Computed values

compound, symmetry, system, method, result, observed
(10-10) Fe3Zr2Si surface, "P63/mmc, hexagonal", 4.3 Å film, HSE, magnetic moment per atom 1.3 μB/atom, -
ferrous pyrophosphate (Fe2P2O7), "P21/c, monoclinic", "(010)-oriented surface, 4.9 Å film", HSE, surface energy γ 0.6 J m-2, -
silver indium selenide (AgInSe2), "R-3m, rhombohedral", "Ru_Ag, 1 in 13", r²SCAN, substitution energy 0.5 eV, -
YScCu2O4, P-3m1, -, HISS, calculated VBM–CBM gap 4.4 eV, -
Zn2Cd4STe5, "P1, triclinic", "Mg_Zn (site 1 of 2), 1 in 6", r²SCAN, substitution energy -1.0 eV, -
LaYSbBi, R3m, "As substituting for Sb, 1 in 7", MACE-MPA-0 (machine-learned potential), substitution energy -0.5 eV, -
NiPd9V2, "P4/mmm, tetragonal", "Ag_Pd (site 2 of 4), 1 in 36", GGA-PBEsol, electronic density of states near the Fermi level (within about 0.4 eV) 1.186 states/eV per atom; near-E_F spin polarization 27.01 %; total spin magnetic moment of the cell 1.591 Bohr magnetons; max. atomic spin moment m_s 0.510 Bohr magnetons, -
PtCs3O4, "I4/mmm, tetragonal", "F_O, 1 in 16", r²SCAN, substitution energy -2.9 eV, -
(110) Ge4C surface, "C2/m, monoclinic", 3.6 Å film, GGA-PBEsol, average nearest-neighbor distance ⟨d_NN⟩ 2.037 Å; z_max − z_min of the slab's atomic positions 2.630 Å; shortest nearest-neighbor distance 1.932 Å, -
Sc5SiS5, C2/m, -, HSE, electronic density of states near the Fermi level (within about 0.4 eV) 0.183 states/eV per atom, -
InPtZr6, "Pm-3, cubic", -, r²SCAN+SOC, electronic density of states near the Fermi level (within about 0.4 eV) 0.971 states/eV per atom, -
(11-20) NiAs-type barium oxide surface, "P63/mmc, hexagonal", 15.0 Å film, r²SCAN+rVV10, electron affinity χ 0.7 eV, "BaO (Fm-3m): electron affinity 0.57 eV (powder, quoted from Tsou and Hensley)"